DFT-PBEsol predicts that ZnTe [F-43m] (remark: doubtful) has a static dielectric constant κ of 11.5. Experiment gives it a static permittivity of 10.4 (cubic, 300 K).

HSE06@PBE predicts that monoclinic NaOH (-3% uniaxial strain parallel to [100]) has a calculated energy band gap of 4.55 eV.

DFT-r2SCAN predicts that wurtzite InN [P63mc] (+3% biaxial strain in the (0001) plane) (remark: without LO-TO splitting) has a maximum zone-center phonon frequency (no LO-TO splitting) of 545 cm-1. In the lab, InN (F-43m) shows a highest zone-centre phonon of 457 cm⁻¹ (film, Raman scattering).

optB88-vdW predicts that Li2W2O7 [P-1] (+2% biaxial strain in the (001) plane) has a strain energy of 3.542 meV per atom and a direction-averaged in-plane stress σip (positive for tension) of 2.364 GPa.

PBE+U predicts that NbVO4 [Pmn21] has a net magnetic moment μ of 0.33 Bohr magnetons per atom.

PET-OMat-S (machine-learned potential) predicts that Si4C3Ge [P63mc] (-4.5% uniaxial strain along [0001]) has a strain energy of 32.95 meV per atom and a σ_uniaxial (tensile > 0) of -18.67 GPa.

DFT-PBEsol gives cubic TiCaO3 a lowest zone-center optical phonon frequency (negative if imaginary) of -141.5 cm-1, a direction-averaged optical dielectric constant of 6.277, a polarization-averaged long-wavelength refractive index of 2.505 and a birefringence n∥ − n⊥ relative to the optic axis of 0.000. In experiments on TiCaO3 (Pnma), the electronic permittivity is 5.7 (single crystal, infrared reflectivity fit). In experiments on TiCaO3 (perovskite, Pnma), the size of the birefringence is 0.017 (at 589 nm). In experiments on TiCaO3 (perovskite, optically isometric), the refractive index is 2.38 (at 589 nm, stabilised by a few per cent calcium aluminate in solid solution).

SevenNet-0+D3(BJ) (machine-learned potential) gives ZrHf2Se6 [P-3m1] ((0001)-plane biaxial strain: +1.6%) an atomic volume of 24.7 Å3/atom.

PBE+D3(BJ) gives BiSbTe3 [Cm] (pressurized to 2 GPa) (remark: doubtful) a mean density of states in a window of roughly ±0.2 eV centred on EF of 0.092 states/eV per atom.

DFT-PBEsol gives NiPd [P-3m1] ((0001)-plane biaxial strain: -3%) a strain perpendicular to the (0001) plane of 2.947 %.

DFT-PBEsol predicts that body-centered cubic Mo has a c44 of 107.2 GPa, a Drude ħω_p (rms average over x, y and z) of 8.831 eV, a bulk resistivity × MFP, directional mean of 5.870 10⁻¹⁶ Ω m², a Poisson's ratio (Hill) of 0.305, a longitudinal acoustic velocity (polycrystalline average) of 6.582 km s⁻¹ and a polycrystalline transverse sound velocity of 3.490 km s⁻¹. Experimentally, it has a C44 of 111 GPa (single crystal, 298 K), a plasma energy of 7.2 eV (295 K, Drude fit), a Poisson's ratio of 0.32 (isotropic), a longitudinal speed of sound of 6.45 km/s (ultrasonic) and a transverse speed of sound of 3350 m/s (298 K). Experimentally, Mo (Im-3m) has a product of resistivity and mean free path of 7.7 10⁻¹⁶ Ω m² (film, 295 K, by Fuchs' model, Fuchs-Sondheimer fit of resistivity against thickness).

PET-OMat-S (machine-learned potential) predicts that FeCo2Ni [C2/m] (+3% uniaxial strain along [010]) has a strain energy of 5.259 meV per atom and a σ_uniaxial (tensile > 0) of 4.656 GPa.

PET-OMat-S (machine-learned potential) predicts that Bi7Pt4Sb [R3] ((0001)-plane biaxial strain: -0.8%) has an atomic volume of 26.0 Å3/atom.

MACE-MPA-0 (machine-learned potential) gives B6AsSb5 [Cm] an E_f of 0.33 eV/atom.

WC gives HfVSiGe [Pmm2] (+3.6% biaxial strain in the (001) plane) a calculated energy band gap of 0.00 eV.

DFT-r2SCAN predicts that Zr2CSn MAX phase has an atomic volume of 18.1 Å3/atom.